Ga2S2Te (Cc, monoclinic) by r²SCAN+SOC => calculated Eg^dir 2.122 eV
SnGeSi4 (Imm2, orthorhombic) by WC => calculated Eg^dir 0.264 eV
Rb2LiYI6 (Fm-3m, cubic), on the lattice of Cs2LiYI6 by DFT (PBEsol) => calculated Eg^dir 2.908 eV
YScAlN3 (P3m1, trigonal), -1.6% uniaxial strain along [1-100] by SCAN0 => calculated Eg^dir 3.620 eV
ordered RuGe0.25Si0.75 (R3, rhombohedral) by hybrid DFT (HSE06) => calculated Eg^dir 0.805 eV
RhAsSe (P2_13, cubic), +0.75% biaxial strain in the (111) plane by vdW-DF => calculated Eg^dir 1.345 eV
Na2YBiO4 (P2/m) by GW (G0W0@LDA) => calculated Eg^dir 3.686 eV
MgCd2Zn2S5 (Imm2), +1% biaxial strain in the (001) plane, other dimensions held by hybrid DFT (HSE06) => calculated Eg^dir 2.701 eV, E(ε) − E(0) 1.915 meV atom⁻¹, ⟨σ∥⟩ (tension positive) 1.327 GPa
LaMoN3 (Ama2, orthorhombic) by hybrid DFT (HSE06) => calculated Eg^dir 1.933 eV
Pb2SSe (R-3m) by hybrid DFT (HSE06) => calculated Eg^dir 0.676 eV [expt.: PbS0.5Se0.5 (alloy, Fm-3m): band gap = 0.33 eV (300 K)]
NaGaAsH (P3m1, trigonal) by GW (G0W0@PBE) => calculated Eg^dir 2.015 eV
Sn4TiS4Se6 (P3m1, trigonal), at 1 GPa by HSE06+D3(BJ) => calculated Eg^dir 1.040 eV
SnTiS2Se2 (P3m1), at 2 GPa by rMS-RPBEl => calculated Eg^dir 0.354 eV
ordered Hf0.25Zr0.5Ti0.25O2 (Pm, monoclinic) by HISS => calculated Eg^dir 6.136 eV
ordered Sc0.25Ga0.5Al0.25N (Amm2, orthorhombic), -0.75% uniaxial strain along [100] by DFT (r2SCAN) => calculated Eg^dir 3.086 eV
Hf3SnO8 (P-43m, cubic), on the lattice of Hf3GeO8 by hybrid DFT (HSE06) => calculated Eg^dir 6.096 eV
ordered In0.25Ga0.5Al0.25As (P-42m, tetragonal) by DD-RSH-CAM => calculated Eg^dir 1.344 eV
ZnN2 (C2/m, monoclinic), on the lattice of HgN2 by hybrid DFT (HSE06) => calculated Eg^dir 1.446 eV
CdB2GeO6 (R-3) by evGW0@r²SCAN => calculated Eg^dir 6.538 eV
tetragonal KNbO3 by sX-LDA => calculated Eg^dir 3.761 eV
BiAsO4 (I41/a) by DFT (r2SCAN) => calculated Eg^dir 3.696 eV
rhombohedral double perovskite Ba2BiTaO6, -1% biaxial strain in the (10-10) plane by BLYP (remark: doubtful: the cells may differ in a second way, such as a distortion that only some of them made, so their differences needn't come from the stated change) => calculated Eg^dir 2.527 eV [expt.: Ba2BiTaO6 (R-3): band gap = 3.2 eV (film, 40 nm, optical absorption)]
Cd6MgS7 (R3m, rhombohedral) by GW (G0W0@r²SCAN) => calculated Eg^dir 2.354 eV
Ag2CdGeS4 (I-4, tetragonal) by PBEsol+D3(BJ) => calculated Eg^dir 0.732 eV [expt.: Ag2CdGeS4 (orthorhombic, Pna2_1, Pna21): band gap = 2.32 eV]